DFT results

When LiBeSb (P6_3mc, #186) is calculated with r2SCANh, the formation energy is -0.35 eV atom⁻¹.
We ran PBE0 on vaterite calcium carbonate (Ama2 model) and found that its calculated smallest direct band-gap energy E_g,dir is 7.84 eV, its calculated density is 2.66 g/cc and its decomposition energy ΔE_d (compound minus competing phases) is 48 meV/atom. As measured, CaCO3 (R-3c) has a density of 2.7 g/cm³ (298 K).
When Tl2SiTeO6 (P-31c, #163) is calculated with r2SCAN+rVV10, the G is 31 GPa and the Young's modulus is 76 GPa.
When iron dichloride (C2/m, #12) is calculated with PBEsol+U (remark: relaxed again into space group R-3m), the electronic dielectric constant is 3.41 and the lowest optical phonon frequency at Γ is 139 cm^-1.
When Li3Cu10S9 (R-3m, #166) is calculated with the learned potential PET-MAD, at its own relaxed structure and not DFT's, the MLIP-relaxed volume is 15.57 Å^3/atom, the MLIP formation energy (MLIP-relaxed structures) is -0.457 eV atom⁻¹ and the energy relative to competing phases from a machine-learning potential at its own optimized geometries is 67 meV/atom.
When NiMnI2 (R3m) is calculated with r²SCAN, the formation energy is -0.32 eV atom⁻¹.
When CsRh2As2 (I4/mmm) is calculated with r²SCAN, the bulk modulus is 52 GPa.
We ran HSE on AgNO2 (Imm2) and found that its calculated smallest direct band-gap energy E_g,dir is 3.37 eV.
When Li2HSCl (Pnma, #62) is calculated with r²SCAN, the formation energy is -1.30 eV atom⁻¹.
When Sr3MnAsF5 (R3m, #160) is calculated with r²SCAN, the calculated density is 4.45 g/cc, the decomposition energy ΔE_d (compound minus competing phases) is 102 meV/atom and the cohesive energy per atom is 4.92 eV atom⁻¹.
When La2NCl3 (Ibam, #72) is calculated with r2SCAN+rVV10, the magnetic moment per atom is 0.00 μB per atom.
When ThPdAl (P-62m, #189) is calculated with r²SCAN, the formation energy is -0.83 eV atom⁻¹.
When Cs2AgAsBr6 (P4mm, #99) is calculated with r2SCAN+rVV10, the magnetic moment per atom is 0.00 μB per atom.
When beta-plumbous oxide (Pbcm, #57) is calculated with HSE, the calculated smallest direct band-gap energy E_g,dir is 3.16 eV. Measurements on PbO (P4/nmm) find a smallest direct gap of 2.84 eV (300 K, optical absorption).
We ran GGA-PBE on Zn2Au2Cr3O12 (C2, #5) and found that its calculated density is 3.56 g/cc, its decomposition energy ΔE_d (compound minus competing phases) is 31 meV/atom and its cohesive energy per atom is 4.44 eV atom⁻¹.
When Mn2O2(SeO4) (C2) is calculated with r2SCAN, Reuss's bound at 300 K, the r2SCAN Reuss-averaged bulk modulus at 300 K is 49.2 GPa.